Calculated properties

Calculations on tetragonal barium hafnium oxide (Ba2HfO4) in I4/mmm (uniaxial strain ∥ [001]: -2%) with PET-OMat-S (machine-learned potential) yield a volume of 16.9 Å³/atom.
Calculations on tetragonal intermetallic NaYBi in I4/mmm with revPBE yield a volume of 30.5 Å³/atom.
Calculations on α-Ta5Si3 in I4/mcm (-1.6% biaxial strain in the (001) plane) with DFT-PBEsol yield a volume of 15.3 Å³/atom. Measurements on unstrained Ta5Si3 (I4/mcm) find a volume of 15.44 Å³/atom (diffraction).
With revPBE, we obtain for half-Heusler LiCdP in F-43m a volume of 19.6 Å³/atom.
Calculations on monoclinic ordered Ga0.5In1.5O3 in Cm (under biaxial strain of +2.4% in the (001) plane) with PET-OMAD-S (machine-learned potential) yield a volume of 12.6 Å³/atom.
Calculations on monoclinic ordered InSe0.5S0.5 in P21/m with PBE+D3(BJ) yield a volume of 24.6 Å³/atom.
With DFT-PBEsol, we obtain for cubic intermetallic Mo6CuPt in Pm-3 a volume of 14.8 Å³/atom.
With PET-OMat-S (machine-learned potential), we obtain for tetragonal PbTiO3 in P4mm (remark: doubtful: it relaxed to a cell whose proportions differ from the given one's by over 8%) a volume of 14.0 Å³/atom. In the lab, PbTiO3 (P4mm) shows a volume of 12.63 Å³/atom (diffraction).
With MACE-MPA-0 (machine-learned potential), we obtain for hexagonal cadmium sulfide (CdS) in P63mc a volume of 26.3 Å³/atom. When CdS (F-43m) is measured, the volume is 24.81 Å³/atom (diffraction).
Calculations on hexagonal zinc indium aluminum oxide (Zn2InAlO5) in P63/mmc with r²SCAN+rVV10 yield a volume of 11.3 Å³/atom.
With DFT-PBEsol, we obtain for monoclinic titanium tantalum vanadium silicide (TiTaVSi6) in P2 (under biaxial strain of +1% in the (100) plane) a volume of 13.8 Å³/atom.
With PET-OMat-S+D3(BJ) (machine-learned potential), we obtain for VCl2 in C2/m (+0.75% biaxial strain in the (001) plane) (remark: doubtful: it relaxed to a cell whose proportions differ from the given one's by over 8%) a volume of 20.9 Å³/atom.
Calculations on rhombohedral ytterbium zinc sulfide (YbZnS2) in R-3m with MACE-MPA-0 (machine-learned potential) yield a volume of 19.4 Å³/atom.
Calculations on TaTi3Si8 in Pmm2 with MACE-MPA-0 (machine-learned potential) yield a volume of 14.4 Å³/atom.
With DFT (LDA), we obtain for orthorhombic cobalt hafnium niobium silicide (Co4HfNbSi4) in Cmmm (under biaxial strain of +1.6% in the (010) plane) a volume of 12.7 Å³/atom.
With DFT-PBEsol, we obtain for AgCuAl3 in Cm (+0.8% uniaxial strain along [100]) a volume of 15.1 Å³/atom.
Calculations on rhombohedral ordered Cd0.5Zn0.5Se in R3m (under biaxial strain of +2% in the (0001) plane) with DFT-PBEsol yield a volume of 25.8 Å³/atom.
Calculations on TaAl in P-6m2 with AM05 yield a volume of 16.8 Å³/atom.
Calculations on rhombohedral ordered In0.8Al0.2P in R3m with DFT-PBEsol yield a volume of 24.4 Å³/atom.
Calculations on orthorhombic ordered In0.5Ga0.5P0.5Sb0.5 in Pmm2 with SevenNet-0 (machine-learned potential) yield a volume of 28.0 Å³/atom.
With DFT (LDA), we obtain for hexagonal H4PF in P63mc a volume of 15.2 Å³/atom.
With PET-OMat-S (machine-learned potential), we obtain for hexagonal Ba2Mn2Sb2O in P63/mmc a volume of 29.1 Å³/atom. Experimentally, it has a volume of 27.50 Å³/atom (diffraction).
Calculations on trigonal europium ruthenium iridium phosphide (EuRuIrP2) in P3221 with PBE+U yield a volume of 18.4 Å³/atom.
With DFT-PBE, we obtain for rhombohedral gold iodide (Au2I3) in R-3c (at 8 GPa) a volume of 27.4 Å³/atom.
With MACE-MPA-0 (machine-learned potential), we obtain for orthorhombic hafnium niobium oxide (HfNb3O8) in Immm a volume of 12.4 Å³/atom.
With PET-OMat-S (machine-learned potential), we obtain for rhombohedral Pb3Ge2Se5 in R-3m (at 1.5 GPa) a volume of 26.2 Å³/atom.
Calculations on monoclinic ordered InP0.375As0.625 in Pm (Pm site ordering, fraction of unlike pairs = 46%) with MACE-MPA-0 (machine-learned potential) yield a volume of 28.5 Å³/atom.
Calculations on tetragonal intermetallic MoAl2 in P4/mmm with PET-OMat-S (machine-learned potential) yield a volume of 19.1 Å³/atom.
With DFT-PBE, we obtain for KO3Br in R3m (-1% biaxial strain in the (0001) plane) a volume of 18.4 Å³/atom. When unstrained KO3Br (R3m) is measured, the volume is 16.95 Å³/atom (diffraction).
Calculations on tetragonal intermetallic Ag2CuIn in P4/mmm with DFT-PBEsol yield a volume of 16.4 Å³/atom.
Calculations on trigonal Zn3S2Se in P3m1 (P3m1 site ordering, fraction of unlike pairs = 33%) with PBEsol+D3(BJ) yield a volume of 19.7 Å³/atom.
With DFT (r2SCAN), we obtain for beta-brass (CuZn) in Pm-3m a volume of 12.5 Å³/atom. In the lab, it shows a volume of 12.77 Å³/atom (diffraction).